DFT (r2SCAN) predicts that tetragonal In$_3$Ir$_4$Fe (P4/mmm, tetragonal) (constrained to the FeIr$_4$Al$_3$ lattice) has a net magnetic moment of 0.54 μB per atom.
DFT (LDA) predicts that corundum-type V2O3 (R-3c) has a net magnetic moment of 0.37 μB per atom.
optB88-vdW gives CrPt2In (P4/mmm) (+2.4% biaxial strain in the (001) plane) a net magnetic moment of 0.00 μB per atom.
PBEsol+SOC gives monoclinic Pt$_2$CoFe$_3$ (P2/m, monoclinic) a net magnetic moment of 1.77 μB per atom.
hybrid DFT (HSE06) predicts that CoFe5 (Amm2) (on the lattice of CoNi5) has a net magnetic moment of 2.68 μB per atom.
hybrid DFT (HSE06) predicts that tetragonal Ga$_4$Mn$_3$PdY$_2$ (P$\bar{4}$m2, tetragonal) has a net magnetic moment of 1.24 μB per atom.
DFT (LDA) predicts that monoclinic IrSeSO$_8$ (Cm, monoclinic) has a net magnetic moment of 0.09 μB per atom.
r2SCAN+SOC gives trigonal Ga$_2$Au$_2$Co (P3m1, trigonal) a net magnetic moment of 0.31 μB per atom.
DFT-PBEsol predicts that Heusler AlCo$_2$Ti (Fm$\bar{3}$m, cubic) (uniaxially strained by +3% along [001], zero transverse strain) has a net magnetic moment of 0.24 μB per atom. Experimentally, unstrained AlCo2Ti (Fm-3m) has a saturation moment per atom of 0.177 μB (at 4.2 or 5 K).
DFT-PBEsol gives Mo4CrMn3 (P4/mmm) a net magnetic moment of 0.00 μB per atom.
r2SCAN+rVV10 predicts that tetragonal MnCdSi (P4/nmm, tetragonal) has a net magnetic moment of 0.00 μB per atom.
DFT (r2SCAN) gives tetragonal WNiSr$_2$O$_6$ (I4/m, tetragonal) (uniaxially strained by -2% along [001]) a net magnetic moment of 0.20 μB per atom.
DFT-PBEsol gives Mg2Fe3Ga (R-3m) a net magnetic moment of 0.99 μB per atom.
v2-sregTM predicts that hexagonal SnGaPu (P6/mmm, hexagonal) has a net magnetic moment of 1.86 μB per atom.
PBEsol+SOC predicts that cubic Zn$_{12}$Cr (Im$\bar{3}$, cubic) (remark: not the ground state) has a net magnetic moment of 0.20 μB per atom.
DFT (r2SCAN) gives trigonal Mn$_2$CaSb$_2$ (P$\bar{3}$m1, trigonal) (remark: not the ground state) a net magnetic moment of 1.71 μB per atom.
r2SCAN+rVV10 predicts that orthorhombic Ni$_2$PdPtFe$_4$ (Cmmm, orthorhombic) (5 GPa) has a net magnetic moment of 1.75 μB per atom.
PBEsol+U+SOC gives NpBr3 (P63/m) a net magnetic moment of 0.91 μB per atom.
DFT (r2SCAN) predicts that cubic Zn$_6$Fe (Fm$\bar{3}$m, cubic) (+3% (111) biaxial strain, out-of-plane dimension fixed) has a net magnetic moment of 0.24 μB per atom.
DFT-PBEsol gives trigonal OsMnCsO$_6$ (P312, trigonal) a net magnetic moment of 0.38 μB per atom.
DFT (r2SCAN) gives Hf8NiCo3 (P4/mmm) (+0.75% biaxial strain in the (001) plane) a net magnetic moment of 0.29 μB per atom.
DFT-PBEsol predicts that rhombohedral VNaS$_2$ (R3m, rhombohedral) (remark: not the ground state) has a net magnetic moment of 0.50 μB per atom.
DFT-PBEsol predicts that HgFe (P4/mmm) (remark: not the ground state) has a net magnetic moment of 0.00 μB per atom.
TPSS gives cubic Ni (Fm$\bar{3}$m, cubic) (uniaxially strained by -1.5% along [111]) a net magnetic moment of 0.64 μB per atom. Experiment gives unstrained Ni (fcc, Fm-3m) a saturation moment per atom of 0.6 μB.
DFT (r2SCAN) gives cubic Co$_2$MnGe (Fm$\bar{3}$m, cubic) (under biaxial strain of +1% in the (111) plane) a net magnetic moment of 1.26 μB per atom. In the lab, unstrained Co2MnGe (Fm-3m) shows a saturation moment per atom of 1.27 μB (magnetisation measurement).
DFT-PBEsol predicts that triclinic VMo$_2$Te$_4$ (P$\bar{1}$, triclinic) has a net magnetic moment of 0.00 μB per atom.
HISS gives NiPt (P2/m) (+3% uniaxial strain along [001], other dimensions held) a net magnetic moment of 0.76 μB per atom. In the lab, unstrained Ni0.5Pt0.5 (alloy, Fm-3m) shows a saturation moment per atom of 0.22 μB (average moment per atom).
DFT-PBEsol predicts that orthorhombic NpLi$_3$O$_4$ (Fmmm, orthorhombic) has a net magnetic moment of 0.25 μB per atom.
DFT (r2SCAN) gives cubic AlRuCrHf (F$\bar{4}$3m, cubic) (parallel spin configuration) a net magnetic moment of 0.75 μB per atom.
DFT-PBEsol gives orthorhombic Fe$_3$Mn$_5$ (Cmmm, orthorhombic) a net magnetic moment of 0.00 μB per atom.
HISS predicts that AlMn$_2$B$_2$ MAB phase (uniaxially strained by +1% along [001]) (remark: doubtful: the run may have ended in a false, metastable or unconverged electronic or spin state) has a net magnetic moment of 0.38 μB per atom.
DFT (r2SCAN) gives orthorhombic NiCoKF$_6$ (Imma, orthorhombic) a net magnetic moment of 0.22 μB per atom.